HSE06+D3 predicts that CH4P2Te (P21212) (at 0.5 GPa) has a mean atomic volume of 17.3 A^3/atom.
PET-OMat-S (machine-learned potential) predicts that trigonal B5AlP5As (P3m1, no. 156) has a mean atomic volume of 13.4 A^3/atom.
BEEF-vdW predicts that monoclinic Ba3Zn2Sn2Pb2 (Cm, no. 8) has a mean atomic volume of 35.4 A^3/atom.
DFT (LDA) predicts that Co2WGe2 (I4/mmm) has a mean atomic volume of 12.9 A^3/atom.
rev-vdW-DF2 predicts that RuO4 (C2/c) (-1.5% uniaxial strain along [100]) has a mean atomic volume of 15.2 A^3/atom.
EAM (force field) gives D019 WCo3 (P63/mmc) (+0.8% biaxial strain in the (10-10) plane) a mean atomic volume of 12.1 A^3/atom. When unstrained WCo3 (P63/mmc) is measured, the volume is 11.69 Å³/atom (diffraction).
DFT-r2SCAN predicts that tetragonal CrPt6Au (P4/mmm, no. 123) (antiferromagnetic order between adjacent (001) planes) has a mean atomic volume of 15.3 A^3/atom.
PET-OMat-S (machine-learned potential) predicts that orthorhombic In2Te3 (Fddd, no. 70) has a mean atomic volume of 33.7 A^3/atom. Experimentally, In2Te3 (F-43m) has a volume of 35.18 Å³/atom (diffraction).
SevenNet-l3i5 (machine-learned potential) gives trigonal Sr3Cu2Zn2As4 (P-3m1, no. 164) (+2.4% equibiaxial strain in (0001)) a mean atomic volume of 23.5 A^3/atom.
HSE12s gives orthorhombic Mg6Pd2AlGa (Pmm2, no. 25) (uniaxial [010] strain of +0.5%) a mean atomic volume of 19.3 A^3/atom.
DFT (LDA) predicts that cubic CS2 (Pa-3, no. 205) has a mean atomic volume of 22.3 A^3/atom.
mBEEF gives tetragonal La3HfN2 (I4/mmm, no. 139) a mean atomic volume of 21.8 A^3/atom.
PET-OMat-S (machine-learned potential) predicts that Pt7Co (Fm-3m) has a mean atomic volume of 15.2 A^3/atom.
DFT-PBEsol gives orthorhombic InS (Pnnm, no. 58) (remark: doubtful: it relaxed to a cell whose proportions differ from the given one's by over 8%) a mean atomic volume of 23.0 A^3/atom. As measured, it has a volume of 23.29 Å³/atom (diffraction).
r2SCAN+rVV10 predicts that Sr2PdAuIn4 (Amm2) has a mean atomic volume of 24.7 A^3/atom.
BEEF-vdW gives monoclinic Ni4AuIn (C2/m, no. 12) a mean atomic volume of 13.8 A^3/atom.
DFT-PBEsol gives Nb7Rh6 (R-3m) a mean atomic volume of 15.8 A^3/atom.
PET-MAD-S 1.6 (machine-learned potential) predicts that rhombohedral InAlO3 (R3c, no. 161) has a mean atomic volume of 10.2 A^3/atom.
DFT-PBEsol predicts that wurtzite CdS (uniaxial [1-100] strain of +1%) has a mean atomic volume of 24.9 A^3/atom. As measured, unstrained CdS (P63mc) has a volume of 25.12 Å³/atom (diffraction).
DFT-PBEsol gives Ba6Bi3N2 (I4/mmm) (-1% uniaxial strain along [110]) a mean atomic volume of 35.7 A^3/atom.
DFT-PBEsol predicts that wurtzite CuH (-1.2% equibiaxial strain in (0001)) has a mean atomic volume of 7.7 A^3/atom. When unstrained CuH (P63mc) is measured, the volume is 8.36 Å³/atom (diffraction).
MACE-MPA-0 (machine-learned potential) gives Sr4PdCu3 (Pmm2) a mean atomic volume of 28.7 A^3/atom.
DFT (LDA) gives orthorhombic PbSnSSe (Pmm2, no. 25) a mean atomic volume of 24.9 A^3/atom.
DFT-r2SCAN predicts that ScCr2Ge2 (I4/mmm) (-0.5% biaxial strain in the (001) plane) has a mean atomic volume of 16.7 A^3/atom.